Computed values

| Compound | Space group | Case | measured | Theory | Result |
|---|---|---|---|---|---|
| PdNiGeSi | Pmn21 | - | - | PBE | bulk modulus 139 GPa |
| VOCl (vanadium oxymonochloride) | Pmmn | neutral Cl monovacancy (v_Cl), (001)-oriented, in-plane biaxial strain of +1.5%, supercell size 24 atoms | - | rVV10 | net spin magnetic moment per cell 17 μB; largest atomic spin magnetic moment 1.661 μB |
| Sn2SiGeO8 | Imm2 | - | - | PBEsol | volume 10.4 Å³ per atom |
| SnF₄ (stannic fluoride) | I4/mmm | - | - | HSE06@PBE | calculated minimum direct band gap 5.841 eV |
| wurtzite InN | P63mc | (11-20) surface, 3.6 Å film | - | PBE | ionization potential (IP) 5.45 eV |
| La₄TeS₃O₄ | Cm | - | - | MACE-MPA-0 (machine-learned potential) | bulk modulus 88 GPa |
| δ-CsPbI3 | Pnma | (010) surface, 9.5 Å film | CsPbI3 (orthorhombic perovskite, Pnma): ionisation energy = 6.25 eV (film, UPS with fitted band onset) | HSE06 | ionization potential (IP) 6.20 eV |
| AlFe₂B₂ MAB phase | - | - | saturation moment per atom = 0.5 μB (orthorhombic AlFe2B2 type, powder, SQUID magnetometry) | LDA | magnetic moment per atom 0.52 Bohr magnetons per atom |